1. Si2N2O (Cmc21), +3% biaxial strain in the (100) plane: CHGNet 0.3.0 (machine-learned potential) volume 13 Å³ per atom; vs measured: unstrained Si2N2O (Cmc21): volume = 11.82 Å³/atom (diffraction)